First-principles data

| formula | symmetry | system | lab value | functional | remark | result |
|---|---|---|---|---|---|---|
| TiW2N3 | P63mc | - | - | PET-OMAD-S (machine-learned potential) | - | ΔEf -0.64 eV per atom |
| HfSnPt₂Se₈ | P2/m | uniaxially strained by +2.4% along [100] | - | N12-SX | - | calculated minimum direct band gap 1.326 eV |
| In4GaSb3Te3 | Pmm2 | - | - | DFT (PBEsol) | - | bulk modulus B 30 GPa |
| ScInZn2Rh2O8 | C2/m | - | - | DFT (PBEsol) | - | hole effective mass (harmonic mean over directions) 1.670 m_0; Hill shear modulus 55.89 GPa; Young's modulus (Voigt–Reuss–Hill average) 151.2 GPa; maximum zone-centre phonon frequency ω_max of the modelled cell 625.7 cm^-1; excess enthalpy over a mechanical mixture of Imma ScZnRhO₄ and Imma InZnRhO₄ 2.302 meV atom⁻¹; Poisson's ratio (Voigt–Reuss–Hill average) 0.352 |
| Ag2CdHfSe2Te2 | Fmm2 | - | - | HSE06 hybrid DFT | without LO-TO splitting | maximum zone-center phonon frequency (no LO-TO splitting) 223 cm^-1 |
| ZrGeO₄ | Cmmm | under biaxial strain of +0.75% in the (001) plane | unstrained ZrGeO4 (I41/a): highest zone-centre phonon 802 cm⁻¹ (powder, Raman spectroscopy) | DFT (PBEsol) | without LO-TO splitting | maximum zone-center phonon frequency (no LO-TO splitting) 767 cm^-1 |
| Hf4NiAl | I422 | - | - | HSE06 hybrid DFT | - | lowest Γ-point phonon frequency excluding acoustic modes (imaginary reported as negative) 22.58 cm^-1 |
| Te | R-3 | at 0.5 GPa | Te (crystalline tellurium, P3121) at ambient pressure: highest zone-centre phonon 142 cm⁻¹ (Raman scattering) | WC | without LO-TO splitting | maximum zone-center phonon frequency (no LO-TO splitting) 122 cm^-1 |
| HfZrNbN₃ | P6₃mc | - | - | HISS | - | D(E) averaged from about 0.4 eV below to about 0.4 eV above EF 0.131 states/eV per atom |
| BaIn₂ | Imma | - | - | revTPSS | - | calculated band-gap energy 0.00 eV |
| AlB2-type MnB₂ | - | uniaxially strained by -0.75% along [11̄00] | unstrained MnB2 (P6/mmm): ordered moment 2.6 μB (for Mn, by neutron diffraction) | DFT (PBEsol) | - | D(E) averaged from about 0.4 eV below to about 0.4 eV above EF 0.273 states/eV per atom; maximum zone-centre phonon frequency ω_max of the modelled cell 919.7 cm^-1; maximum atom-resolved spin moment 2.120 μB; elastic strain energy 0.751 meV atom⁻¹; axial stress under uniaxial loading (tensile positive) -4.109 GPa |
| LaIBr2 | Cmc21 | +2% uniaxial strain along [100], other dimensions held | - | HSE06+D3(BJ) | without LO-TO splitting | maximum zone-center phonon frequency (no LO-TO splitting) 163 cm^-1 |
| cinnabar (HgS) | P3₂21 | under biaxial strain of -0.8% in the (112̄0) plane | - | rVV10 | - | lowest Γ-point phonon frequency excluding acoustic modes (imaginary reported as negative) 35.80 cm^-1 |
| TiIrRuAl₆ | P4mm | - | - | HSE06 hybrid DFT | - | D(E) averaged from about 0.2 eV below to about 0.2 eV above EF 0.251 states/eV per atom |
| Mg2CdZnTe4 | Cm | - | - | r2SCAN meta-GGA | - | hole effective mass (harmonic mean over directions) 0.449 m_0; maximum zone-centre phonon frequency ω_max of the modelled cell 266.2 cm^-1; excess enthalpy over a mechanical mixture of Cm Cd₃ZnTe₄ and Cm Mg₃ZnTe₄ 1.116 meV atom⁻¹ |
| LiBaAs | P6₃/mmc | - | - | EV93 | - | hole effective mass (harmonic mean over directions) 0.322 m_0 |
| ZrS2 | R-3m | at 0.5 GPa | - | HSE06+D3(BJ) | - | calculated minimum direct band gap 2.243 eV |
| 2H-WSe₂ | - | +1.2% shear deformation between [112̄0] and [11̄00] | unstrained WSe2 (P63/mmc): highest zone-centre phonon 310 cm⁻¹ (resonant Raman scattering) | rVV10 | without LO-TO splitting | maximum zone-center phonon frequency (no LO-TO splitting) 289 cm^-1 |
| skippenite (Bi2Se2Te) | R-3m | +3.6% shear strain between [1-100] and [11-20] | unstrained Bi2Se2Te (alloy, R-3m): band gap 0.25 eV (ARPES at 10-80 K) | HSE06+D3(BJ) | - | calculated band-gap energy 0.94 eV |
| MgCu₂Se₂ | P3̄m1 | - | - | DFT (PBEsol) | - | electron effective mass m* 0.07 m_0 |
| Cr5Mn | Cmmm | - | - | r2SCAN meta-GGA | doubtful | mean atomic volume 13.3 A^3/atom |
| SnSeS | I2₁2₁2₁ | - | - | r2SCAN meta-GGA | - | static k value 9.2 |
| TaPt2 | I4/mmm | - | - | DFT-LDA | - | D(E) averaged from about 0.4 eV below to about 0.4 eV above EF 0.410 states/eV per atom |
| BNbO₄ | F4̄3m | under biaxial strain of +1% in the (001) plane | - | HSEsol | - | calculated band-gap energy 5.94 eV |
| Lu₂Ti₂O₇ | C2/m | uniaxially strained by -1.5% along [001] | - | DFT (PBEsol) | - | elastic strain energy 1.213 meV atom⁻¹; axial stress under uniaxial loading (tensile positive) -1.823 GPa |
| GeBi4STe6 | P-3m1 | - | - | DFT-LDA | doubtful: the gap is so narrow that the bands may be inverted | hole effective mass (harmonic mean over directions) 0.060 m_0 |
| GaAlAsSb | P3m1 | at 4 GPa | - | r2SCAN meta-GGA | - | calculated band-gap energy 0.83 eV |
| Pb4CdSTe4 | R-3m | +1.6% biaxial strain in the (0001) plane | - | DFT (PBEsol) | without LO-TO splitting | maximum zone-center phonon frequency (no LO-TO splitting) 180 cm^-1 |
| LaNbSi₃ | P6₃/mmc | - | - | TPSS | - | D(E) averaged from about 0.2 eV below to about 0.2 eV above EF 0.476 states/eV per atom |
| Pd3PtAl8 | Pm-3m | - | - | SCAN+rVV10 | doubtful | D(E) averaged from about 0.4 eV below to about 0.4 eV above EF 0.312 states/eV per atom |
| Mo₃W₅ | I4̄m2 | - | - | r2SCAN meta-GGA | - | ρab (phonon-limited, 300 K) 5.955 μΩ-cm; phonon resistivity ρph parallel to c at T = 300 K 5.900 μΩ-cm; electron-phonon interaction constant lambda 0.314; electron mean free path at 300 K 15.41 nm |
| Zr₄Si₂CN | P3̄m1 | - | - | r2SCAN meta-GGA | - | C33 296.6 GPa; C44 127.0 GPa; Poisson's ratio (Voigt–Reuss–Hill average) 0.254; polycrystalline longitudinal sound velocity 7.105 km/s; polycrystalline shear wave velocity 4.083 km/s; Debye characteristic temperature from elastic data 537.6 K |